Calculations on cubic TaAs [Fm-3m] with PET-OMat-S (machine-learned potential) yield a cell volume per atom of 18 Å³/atom.
With DFT-PBEsol, we obtain for tetragonal Zr3GeO8 [I-42m] (remark: doubtful: it includes the strain energy of another functional's geometry) a formation energy from the elements of -3.1 eV/atom.
With r²SCAN+rVV10, we obtain for orthorhombic HfGeTi2S8 [Pmm2] a formation energy from the elements of -1.2 eV/atom.
Calculations on tetragonal MnFeAs [P4/nmm] (-1.5% [110] uniaxial strain) with DFT-PBE yield a unit cell dimension a of 3.701 angstrom, a c of 5.857 angstrom, a mass density of 7.689 g/cm³, an average nearest-neighbor distance of 2.396 angstrom, a minimum distance from Mn to its nearest neighbors of 2.470 angstrom and a distance from manganese to the furthest atom in its first coordination sphere of 2.679 angstrom. Experimentally, unstrained MnFeAs (P4/nmm) has a = 3.743, c = 5.995 Å (diffraction).
With vdW-DF-cx, we obtain for SbB2N3 [Fmm2] a density of states N(E) averaged over approximately EF ± 0.2 eV of 0.080 states/eV per atom.
With DFT-PBE, we obtain for monoclinic Ta3Co3Ge2Si [P2_1/m] a net spin moment of 0.0 μB/atom.
With DFT-PBE, we obtain for trigonal MgZn5O6 [P31m] (biaxially strained by +1% in the (10-10) plane) a c of 5.329 angstrom, a mass density of 4.978 g/cm³, an average nearest-neighbor distance of 2.001 angstrom, a minimum distance from O to its nearest neighbors of 1.992 angstrom, a distance from oxygen to the furthest atom in its first coordination sphere of 2.022 angstrom and a strain perpendicular to the (10-10) plane of -1.018 %.
Calculations on tetragonal SrPbNb2O6 [P4/mmm] with vdW-DF-cx yield a cell volume per atom of 13 Å³/atom.
With MACE-MPA-0 (machine-learned potential), we obtain for trigonal Ag2PbHfO4 [P-3m1] an incompressibility of 98 GPa.
With DFT-r2SCAN, we obtain for rhodochrosite (MnCO3) (remark: doubtful) a hole effective mass (harmonic mean over directions) of 3.509 m0.
With DFT-PBEsol, we obtain for tetragonal Al2AsSb [P-4m2] a cell volume per atom of 26 Å³/atom.
With DFT-PBE, we obtain for rhombohedral Ag3Cu3Sn2 [R-3m] a formation energy from the elements of 0.1 eV/atom.
Calculations on trigonal Al2BAs3 [P3m1] with DFT (LDA) yield a calculated smallest valence-to-conduction band gap at the same k-point of 0.274 eV.
Calculations on orthorhombic InCu3O2 [Pmma] with DFT-r2SCAN (remark: doubtful) yield a formation energy from the elements of -0.5 eV/atom.
Calculations on orthorhombic BaSrZr2O6 [Cmcm] (+1.6% (001) biaxial strain, out-of-plane dimension fixed) with MACE-MPA-0 (machine-learned potential) yield an E_strained − E_unstrained of 7.925 meV per atom and an average in-plane stress (σxx + σyy)/2 (tensile > 0) of 5.158 GPa.
With DFT-r2SCAN, we obtain for monoclinic TeMo3O12 [Pm] (remark: doubtful) a density of states N(E) averaged over approximately EF ± 0.4 eV of 0.071 states/eV per atom.